DFT results

Within LAK, HfTi2Ta2N5 [R3m] (remark: doubtful) is found to have a density of states within about 0.2 eV of the Fermi level of 0.351 states/eV per atom.
Within GGA-PBE, LaScO3 [P3m1] (remark: doubtful) is found to have a hole mass (harmonic mean over directions) of 4.481 m_e.
An isolated sheet of PbCl2 was studied in GGA-PBE (remark: without LO-TO splitting), where its highest zone-center phonon equals 177 cm-1.
C11b NbSi2 [I4/mmm] was studied in DFT-LDA, where its volume equals 14 Å³/atom. As measured, NbSi2 (P6222) has a volume of 14.60 Å³/atom (diffraction).
Sr2AlNbO6 [P4/mmm] was studied in GGA-PBE (remark: doubtful), where its electron effective mass equals 0.39 m_e.
GeSi7C8 [P3m1] was studied in PET-OMAD-S (machine-learned potential), where its shear modulus (Hill average) equals 171.3 GPa, its Young's modulus (Hill average) equals 403.6 GPa, its elastic constant C11 equals 461.0 GPa, its elastic constant C12 equals 108.7 GPa, its elastic constant C13 equals 56.60 GPa and its elastic constant C33 equals 513.0 GPa.
Within DFT-LDA, an isolated sheet of ScSbSeTe2 (+1% biaxial strain in its plane) (remark: doubtful) is found to have an electron affinity of 4.2 eV.
TiGeN2O [Cm] was studied in revPBE, where its hole mass (harmonic mean over directions) equals 1.534 m_e.
AgCuNiSn [F-43m] was studied in GGA-PBEsol, where its lattice constant a equals 6.188 Å, its density equals 9.779 g/cm³ and its mean distance to the nearest neighbour equals 2.679 Å.
IrOTe [P3m1] was studied in r²SCAN+rVV10, where its volume equals 17 Å³/atom.
Within PET-OMat-S (machine-learned potential), spinel MnIn2O4 (+1.5% biaxial strain in the (001) plane) is found to have a volume of 14 Å³/atom.
MgAg2Cd [Fm-3m] was studied in PET-OMat-S (machine-learned potential), where its lowest optical phonon at the zone centre (negative if imaginary) equals 85.01 cm⁻¹.
ZrNbO4 [P-4m2] was studied in DFT-LDA, where its elastic constant C33 equals 356.5 GPa, its elastic constant C44 equals 43.25 GPa, its Poisson's ratio (Hill average) equals 0.329, its longitudinal speed of sound in a polycrystal equals 7.180 km/s, its transverse speed of sound in a polycrystal equals 3.621 km/s and its elastic Debye temperature equals 553.9 K.
CuSnO2 [P4mm] (+1.5% uniaxial strain along [100]) was studied in DFT-LDA, where its volume equals 15 Å³/atom.
Within r²SCAN, cubic AlV2O4 (started as Imma) (remark: not the ground state; doubtful: the cell's symmetry or starting geometry may have kept it from a lower structure) is found to have a formation energy of -2.8 eV/atom.
Within PET-MAD-S 1.6+D3(BJ) (machine-learned potential), LiBiF4 [R-3m] is found to have a lowest optical phonon at the zone centre (negative if imaginary) of -199.9 cm⁻¹.
ZrNb3C4 [R-3m] was studied in PBE+rVV10L, where its density of states within about 0.2 eV of the Fermi level equals 0.325 states/eV per atom.
ZnSiN2 [R3m] (+1.6% biaxial strain in the (0001) plane, other dimensions held) was studied in PBE0@PBE, where its theoretical smallest direct gap equals 2.522 eV.
Ni was studied in GGA-PBE, where its bulk modulus equals 195 GPa. Experimentally, it has a bulk modulus of 186 GPa (isothermal).
Within HSE06@PBE, orthorhombic perovskite LaYO3 is found to have a theoretical smallest direct gap of 7.075 eV.
Within GGA-PBEsol, RbAuBr4 [P2_1/c] is found to have a lattice constant a of 7.408 Å, a lattice constant b of 6.152 Å, a lattice constant c of 10.39 Å, a density of 5.023 g/cm³, a mean distance to the nearest neighbour of 2.618 Å and a β of the conventional cell of 122.8 °. Experimentally, RbAuBr4 (phase not stated) has a density of 4.92 g/cm³ (pycnometry).
Within WC, an isolated sheet of FeI2 is found to have a density of states within about 0.2 eV of the Fermi level of 1.032 states/eV per atom, a spin polarisation near the Fermi level of -99.86 %, a mean in-plane Young's modulus of the sheet of 36.56 N/m and a largest spin moment on one atom of 3.484 μB.
Within GGA-PBEsol, LaZn3Si2 [P6/mmm] is found to have a lowest optical phonon at the zone centre (negative if imaginary) of 72.91 cm⁻¹.
Within WC, Au2SrSnO4 [P-3m1] is found to have a volume of 17 Å³/atom.